Within GGA-PBEsol, Ga2AlPSb2 in P3m1 (remark: without LO-TO splitting) is found to have a top zone-centre optical mode of 351 cm⁻¹.

NaAg4Cl5 in #139 (+1.5% axial strain in the [001] direction) was studied in GGA-PBEsol (remark: without LO-TO splitting), where its top zone-centre optical mode equals 210 cm⁻¹.

Within PET-OMAD-S (machine-learned potential), Cu2Hg2In2TeS5 in P1 (remark: without LO-TO splitting) is found to have a top zone-centre optical mode of 312 cm⁻¹.

Within HSE, Ag2In2SeSTe2 in #1 (remark: without LO-TO splitting) is found to have a top zone-centre optical mode of 295 cm⁻¹.

SrAlPd2Ga in #119 was studied in GGA-PBEsol (remark: without LO-TO splitting), where its top zone-centre optical mode equals 260 cm⁻¹.

Ta2CrIr in P4/mmm (-3.6% biaxial strain in the (001) plane) was studied in GGA-PBEsol (remark: without LO-TO splitting), where its top zone-centre optical mode equals 277 cm⁻¹.

dilead trioxide in #14 (at 16 GPa) was studied in GGA-PBEsol (remark: without LO-TO splitting), where its top zone-centre optical mode equals 630 cm⁻¹.

Within HSE, Ba2TlSbO6 in #87 (remark: without LO-TO splitting) is found to have a top zone-centre optical mode of 727 cm⁻¹.

Within GGA-PBEsol, ordered Na0.5K0.5Br in #225 (remark: without LO-TO splitting) is found to have a top zone-centre optical mode of 125 cm⁻¹.

Within PET-OMat-S (machine-learned potential), ordered Cd0.8Hg0.2Se in #119 (remark: without LO-TO splitting) is found to have a top zone-centre optical mode of 182 cm⁻¹.

PbZnSnTe3 in #44 was studied in GGA-PBEsol (remark: without LO-TO splitting), where its top zone-centre optical mode equals 126 cm⁻¹.

Within SevenNet-0 (machine-learned potential), TaNbW2C2 in #6 (remark: without LO-TO splitting) is found to have a top zone-centre optical mode of 616 cm⁻¹.

Within PET-MAD-S 1.6 (machine-learned potential), CaZnGa3 in I-4m2 (remark: without LO-TO splitting) is found to have a top zone-centre optical mode of 245 cm⁻¹.

magnesium silicon nitride in #156 was studied in PET-OMAD-S (machine-learned potential) (remark: without LO-TO splitting), where its top zone-centre optical mode equals 1029 cm⁻¹. In the lab, MgSiN2 (wurtzite-derived orthorhombic, Pna21) shows a highest zone-centre phonon of 1026 cm⁻¹ (powder, Raman).

cobalt disilicide in #123 was studied in PET-OMat-S (machine-learned potential) (remark: without LO-TO splitting), where its top zone-centre optical mode equals 503 cm⁻¹.

ordered HfS1.25Te0.75 in #6 (under uniaxial strain of +1.6% in the [100] direction, other dimensions fixed) was studied in r2SCAN+D3(BJ) (remark: without LO-TO splitting), where its top zone-centre optical mode equals 314 cm⁻¹.